{"formula": "YDS (Y₂Si₂O₇)", "case": "(110) film, slab thickness of about 11 Å", "xc": "HSE06@PBE", "E_vac − E_VBM [eV]": 7.63}
{"formula": "sodium nitrite (NaNO₂)", "sg": "Imm2", "case": "(010) surface, slab thickness = 8.2 Å", "xc": "DFT-PBE", "E_vac − E_VBM [eV]": 6.22}
{"formula": "calcium zirconium sulfide (CaZrS₃)", "sg": "Pnma", "case": "(010) surface, slab thickness = 5.5 Å", "xc": "r2SCAN+D3(BJ)", "E_vac − E_VBM [eV]": 6.34}
{"formula": "ilmenite-type lithium metaniobate (0001) surface", "case": "slab thickness = 9.5 Å", "xc": "optB88-vdW", "E_vac − E_VBM [eV]": 7.02}
{"formula": "4H-germanium (101̄0) surface", "case": "hydrogen-terminated film, 6.9 Å thick", "xc": "DFT-PBEsol", "E_vac − E_VBM [eV]": 4.49}
{"formula": "α-germanium(II) telluride (112̄0) surface", "case": "slab thickness = 6.2 Å", "xc": "DFT-PBEsol", "E_vac − E_VBM [eV]": 4.78}
{"formula": "Ga₃SbAs₂ (112̄0) surface", "sg": "P3m1", "case": "slab thickness = 8.4 Å", "xc": "HSEsol", "E_vac − E_VBM [eV]": 5.23}
{"formula": "hafnium(IV) sulfide (HfS₂)", "sg": "P6₃mc", "case": "sheet, 4 ML", "xc": "PBE+D3(BJ)", "remark": "doubtful", "E_vac − E_VBM [eV]": 6.21}
{"formula": "tritantalum pentanitride (Ta₃N₅)", "case": "(001) film, thickness ≈ 10 Å, V substituted for the outermost Ta", "xc": "DFT-PBE", "E_vac − E_VBM [eV]": 5.47}
{"formula": "caesium hexachlorogermanate (Cs₂GeCl₆)", "sg": "Fm3̄m", "case": "(111) surface, slab thickness = 17.7 Å", "xc": "revPBE", "E_vac − E_VBM [eV]": 6.49}
{"formula": "BN", "sg": "P-6m2", "case": "sheet, 3 layers", "xc": "DFT (LDA)", "E_vac − E_VBM [eV]": 6.06}
{"formula": "BeZn₂SSe₂ (112̄0) surface", "sg": "P3m1", "case": "slab thickness = 5.7 Å", "xc": "DFT-HSE06", "E_vac − E_VBM [eV]": 6.54}
{"formula": "wurtzite CdS", "sg": "P63mc", "case": "(10-10) surface, 18.1 Å film", "xc": "PBE0@PBE", "E_vac − E_VBM [eV]": 6.99, "lab value": "CdS (P63mc): ionisation energy = 7.26 eV (photoemission)"}
{"formula": "R-Nb2O5", "sg": "C2/m", "case": "(100) surface, 12.9 Å film", "xc": "DFT-PBEsol", "E_vac − E_VBM [eV]": 5.90, "lab value": "Nb2O5 (phase not stated): ionisation energy = 7.79 eV"}
{"formula": "rock salt lead monotelluride (001) surface", "sg": "Fm3̄m", "case": "slab thickness = 9.6 Å", "xc": "HSE06@PBE", "E_vac − E_VBM [eV]": 4.65, "lab value": "PbTe (Fm-3m): ionisation energy = 5 eV (photoemission threshold)"}
{"formula": "β-gallia (100) surface", "case": "slab thickness = 17.9 Å", "xc": "optB88-vdW", "E_vac − E_VBM [eV]": 7.27}